DFT results

DFT-HSE06 run on PtRu [No. 123], [100]–[001] shear strain: +2.25% finished: lowest optical phonon frequency at Γ (imaginary shown as negative) = 158.5 1/cm
PET-MAD-S 1.6 (machine-learned potential) run on Cu2GaRh [No. 123] finished: E_form = -0.34 eV per atom
vdW-DF-cx run on solid hydrogen peroxide (HO), at 4 GPa (remark: without LO-TO splitting) finished: top zone-centre optical mode = 2721 1/cm
DFT-r2SCAN run on BaNiSn3 [No. 107] finished: lattice constant a = 4.830 Å, lattice parameter c = 10.98 Å, mass per unit volume = 7.157 g/cm^3, ⟨dNN⟩ = 2.767 Å, smallest first-neighbour distance of nickel = 2.551 Å, longest Ni–X distance (X = first-shell neighbor) = 2.612 Å [observed: a = 4.82 Å (single crystal, single-crystal X-ray diffraction)]
DFT-r2SCAN run on Bi4Gd4Pd3Pt [No. 215] finished: mean density of states in a window of roughly ±0.4 eV centred on EF = 0.063 states/eV per atom, spin polarization ratio near the Fermi energy = 5.50 %, max. atomic spin moment ms = 7.080 Bohr magnetons
SevenNet-l3i5 (machine-learned potential) run on Li4S4SeTe [No. 12] (remark: doubtful: it relaxed to a cell whose proportions differ from the given one's by over 8%) finished: cell volume per atom = 19.4 Å³/atom
DFT-HSE06 run on Al4IrTi [No. 65] finished: calculated band gap Eg = 0.00 eV
DFT-PBEsol run on S2SeSr2 [No. 12] (remark: doubtful) finished: static dielectric constant κ = 20.9
DFT (LDA) run on O6Sc2SnSr [No. 146] (remark: doubtful: it includes the strain energy of another functional's geometry) finished: E_form = -3.22 eV per atom
r²SCAN+D3(BJ) run on Al2As3Ga [No. 146] finished: effective mass of electrons = 0.14 m0
DFT-PBEsol run on CuIrPt2 [No. 47] finished: cell volume per atom = 14.0 Å³/atom
vdW-DF3-opt1 run on Al3AsGaSb3 [No. 160] finished: calculated lowest direct band-gap energy E_dir = 0.206 eV